C2ScTa in #166 | r²SCAN | lowest optical-branch frequency at the BZ center (negative for an imaginary mode) 175.0 1/cm
In4Sb3P in P-43m, +1.5% uniaxial strain along [110] | MACE-MPA-0+D3(BJ) (machine-learned potential) (remark: without LO-TO splitting) | top zone-centre optical mode 287 1/cm
K2LaScTe4 in #12 | PBEsol | lowest optical-branch frequency at the BZ center (negative for an imaginary mode) 59.44 1/cm
rubidium tetrafluoromanganate(II) in #139 | PBEsol | a 4.213 Å | c-axis length 13.73 Å | volumetric mass density 4.114 g cm⁻³ | avg. NN distance rNN 2.290 Å | smallest first-neighbour distance of manganese 2.094 Å | d_max from Mn to its first coordination shell 2.106 Å [observed: a = 4.25, c = 13.92 Å (tetragonal, X-ray powder diffraction), density = 3.95 g/cm³ (K2NiF4 type, 293 K, pycnometry)]
low quartz (silica) | PBE+D3(BJ) | average volume per atom 12 A^3/atom [observed: volume = 12.58 Å³/atom (diffraction)]
HfO6SnSr2 in #83, (001) in-plane biaxial strain of -1% | PBEsol | a 5.638 Å | c-axis length 4.164 Å | volumetric mass density 7.131 g cm⁻³ | avg. NN distance rNN 2.157 Å | smallest first-neighbour distance of strontium 2.599 Å | d_max from Sr to its first coordination shell 2.819 Å
EuRhAl4 in Pmma | PBE+U | average volume per atom 19 A^3/atom
indium monotelluride in #160 | SevenNet-0+D3(BJ) (machine-learned potential) | bulk modulus K 23 GPa [observed: InTe (I4/mcm): bulk modulus = 28.7 GPa (high-pressure diffraction)]
cubic silicon nitride, (001) in-plane biaxial strain of +1.6% | PET-OMat-S (machine-learned potential) | average volume per atom 9 A^3/atom [observed: unstrained Si3N4 (P63/m): volume = 10.39 Å³/atom (150 K, diffraction)]
potassium hexachlorotungstate(IV) in #225, (001) in-plane biaxial strain of +1% | r²SCAN | volumetric mass density 3.349 g cm⁻³ | avg. NN distance rNN 2.610 Å | smallest first-neighbour distance of chlorine 2.363 Å | d_max from Cl to its first coordination shell 2.373 Å | (001) out-of-plane strain -1.147 %
gamma-nickel, ferromagnetic order | PBE | net magnetization 0.7 μB per atom [observed: Ni (fcc, Fm-3m): saturation moment per atom = 0.6 μB]
boron arsenide in #194, (0001) in-plane biaxial strain of -3% | rev-vdW-DF2 | average volume per atom 17 A^3/atom [observed: unstrained BAs (F-43m): volume = 13.63 Å³/atom (diffraction)]